DFT results

We ran GGA-PBEsol on TiMoCN in R-3m and found that its cell volume per atom is 9.8 Å3/atom.

When Fr2S3 in Cmc21, no. 36 is calculated with GGA-PBEsol, the cell volume per atom is 34.8 Å3/atom.

We ran r2SCAN+D3(BJ) on ordered SnS1.25Te0.75 in P3m1, no. 156 and found that its cell volume per atom is 26.3 Å3/atom.

When Ba3SrMg4 in Im-3m is calculated with GGA-PBEsol, the cell volume per atom is 38.2 Å3/atom.

We ran GGA-PBEsol on ZrNbGe2Sb2 in P4mm, no. 99 (-2% biaxial strain in the (001) plane) and found that its cell volume per atom is 19.1 Å3/atom.

When In4Al2AsPSb4 in C2 is calculated with SevenNet-l3i5 (machine-learned potential), the cell volume per atom is 31.3 Å3/atom.

When zinc sulphide in R3m, no. 160 (+4.5% biaxial strain in the (0001) plane) is calculated with GGA-PBEsol, the cell volume per atom is 20.4 Å3/atom. When unstrained ZnS (16-layer polytype, P63mc) is measured, the volume is 19.78 Å³/atom (diffraction).

We ran PET-OMAD-S (machine-learned potential) on KRbAl2Se4 in Pm, no. 6 and found that its cell volume per atom is 33.2 Å3/atom.

We ran HISS on Hf2InGa in P4/mmm and found that its cell volume per atom is 19.7 Å3/atom.

When MgHgTeSe in Pmm2, no. 25 is calculated with PBEsol+D3, the cell volume per atom is 29.2 Å3/atom.

When Ag3AsSe4 in P-43m (-2.4% biaxial strain in the (111) plane) is calculated with BLYP, the cell volume per atom is 29.1 Å3/atom.

We ran rigid-ion Morse (force field) on CaZrSn2O7 in C2, no. 5 and found that its cell volume per atom is 15.4 Å3/atom.

We ran GGA-PBEsol on Ta2NiAl3 in P63/mmc (at 20 GPa) and found that its cell volume per atom is 13.2 Å3/atom.

When CuGaSeTe in I212121, no. 24 is calculated with r²SCAN, the cell volume per atom is 24.5 Å3/atom.

We ran r2SCAN+D3(BJ) on InAlSSe in Pm and found that its cell volume per atom is 25.6 Å3/atom.

We ran rSCAN on PbSbO2I in Cmcm and found that its cell volume per atom is 21.9 Å3/atom.

We ran r²SCAN on Lu2Si2O7 in C2/m (at 4 GPa) and found that its cell volume per atom is 12.2 Å3/atom. Experiment gives Lu2Si2O7 (C2/m) at ambient pressure a volume of 12.51 Å³/atom (293 K, diffraction).

We ran HISS on PbGe4SeTe4 in I4/mmm and found that its cell volume per atom is 27.2 Å3/atom.

When Pb2Si3C4Ge in R3m (at 6 GPa) is calculated with HSEsol, the cell volume per atom is 14.3 Å3/atom.

When ScAuO2 in R-3m (+2% biaxial strain in the (0001) plane) is calculated with SCAN+rVV10, the cell volume per atom is 14.1 Å3/atom.

When rhombohedral lanthanum gallate in R-3c, no. 167 (+3.6% biaxial strain in the (0001) plane) is calculated with r²SCAN, the cell volume per atom is 12.4 Å3/atom. As measured, unstrained LaGaO3 (R-3c) has a volume of 11.91 Å³/atom (diffraction).

We ran PET-MAD-S 1.6 (machine-learned potential) on YAlO3 in Imma (-2% uniaxial strain along [100]) and found that its cell volume per atom is 10.0 Å3/atom. In experiments on unstrained YAlO3 (P63/mmc), the volume is 12.34 Å³/atom (diffraction).

When KMg4Bi3 in P4/mmm, no. 123 is calculated with AM05, the cell volume per atom is 32.2 Å3/atom.

We ran LDA on NiAl5 in C2/m, no. 12 and found that its cell volume per atom is 14.2 Å3/atom.

We ran GGA-PBEsol on ZnAu in R-3m, no. 166 (2 + 2 superlattice) and found that its cell volume per atom is 15.7 Å3/atom. When ZnAu (Pm-3m) is measured, the volume is 16.23 Å³/atom (diffraction).

When K2AuAs in Cmcm is calculated with GGA-PBEsol, the cell volume per atom is 28.7 Å3/atom.

We ran SevenNet-0 (machine-learned potential) on Hf2PbN in P63/mmc and found that its cell volume per atom is 17.5 Å3/atom.

We ran GGA-PBEsol on MgGeZn3O5 in Imm2 and found that its cell volume per atom is 12.6 Å3/atom.

When ScZrRu2 in P4/mmm is calculated with GGA-PBEsol, the cell volume per atom is 16.4 Å3/atom.

We ran r2SCAN-L on Co4Ni2AlIn5 in I4/mmm, no. 139 and found that its cell volume per atom is 14.5 Å3/atom.

We ran HSE03 on MnFe2Ge3 in Cmmm (remark: doubtful) and found that its cell volume per atom is 16.2 Å3/atom.

When MnIn in Pm-3m, no. 221 is calculated with LDA (remark: not the ground state), the cell volume per atom is 15.6 Å3/atom.